First-principles data

formula	space group	theory	formation energy [eV/atom]	experiment
monoclinic CsPO3	P21/c, #14	HSE06	-2.35	formation enthalpy -1241 kJ/mol (298.15 K, National Bureau of Standards evaluation)
Th2Pd3Ge4	Cmcm	r2SCAN	-0.80	-
monoclinic RbCuH2	C2/c, #15	r2SCAN	-0.20	-
rhombohedral La2NiCoO6	R-3, #148	r2SCAN+U	-2.53	-
InGa8Sn	P2/m	r2SCAN	0.12	-
LiBeVO4	Cmcm	r2SCAN	-2.56	-
tetragonal Na3BH4	I-4m2, #119	r2SCAN	-0.22	-
rhombohedral LiMg4Sb2As	R-3m, #166	r2SCAN	-0.63	-
tetragonal ThBiAs	P4/nmm, #129	r2SCAN+rVV10	-1.05	-
rhombohedral Ra2PdZrO6	R-3m, #166	r2SCAN	-2.50	-
LiBiSe2	R-3m	r2SCAN+rVV10	-0.83	-
monoclinic NbOF2	C2, #5	r2SCAN	-2.98	-
rhombohedral Ti2Al7C	R-3m, #166	r2SCAN	-0.27	-
monoclinic GaSn2TaO8	P2, #3	r2SCAN	-2.25	-
Li3Pt	P63/mmc	r2SCAN	-0.39	-
Pt4Be3	P4/mmm	r2SCAN	-0.72	-